Simulation summary

Q: What does DFT (LDA) give for A15 Cr3Ga (Pm-3n)?
A: The volume per atom is 11.3 A^3/atom.
When it is measured, the volume is 12.58 Å³/atom (diffraction).

Task: estimate the PBE0 result for GdCd4O(BO3)3 (Cm) (at the r2SCAN geometry).
Answer: calculated smallest direct gap 4.51 eV

Q: What does PBE+D3 give for CoPt3 (Pm-3m)?
A: The unit-cell parameter a is 3.843 Å.
In the lab, it shows a = 3.831 Å (Cu3Au (L1_2) type, ordered at 700 C).

Q: What does hybrid DFT (HSE06) give for KH (Fm-3m)?
A: The calculated smallest direct gap is 4.50 eV.

Q: What does OFR2 give for NbFeSb half-Heusler?
A: The local spin moment on Nb is 0.00 μ_B and the local spin moment on Fe is 0.00 μ_B.

Q: What does DFT (PBEsol) give for cubic BSb?
A: The unit-cell parameter a is 5.222 Å.

Task: estimate the GLLB-SC result for B1 CsF (at the r2SCAN geometry).
Answer: calculated smallest direct gap 10.71 eV

Task: estimate the HSE06+D3 result for Tl2Te (C2/c).
Answer: calculated smallest direct gap 0.62 eV

Task: estimate the HSE06+D3 result for Bi4GeTe7 (P-3m1).
Answer: calculated smallest direct gap 0.73 eV
When it is measured, the band gap is 0.21 eV (powder, temperature dependence of resistivity in the intrinsic region).

Q: What does SCAN give for tetragonal CsPb2Br5?
A: The formation energy is -1.27 eV per atom.

Q: What does DFT (PBE) give for Heusler Ru2HfSn (Fm-3m)?
A: The volume per atom is 16.7 A^3/atom.

Task: estimate the DFT (LDA) result for Mn3Ta2O8 (I41/a).
Answer: unit-cell parameter a 11.014 Å and c-axis length 9.641 Å
Experimentally, it has a = 11.213, c = 9.772 Å (tetragonal anion-deficient fluorite-related, single crystal, 100 K, single-crystal XRD).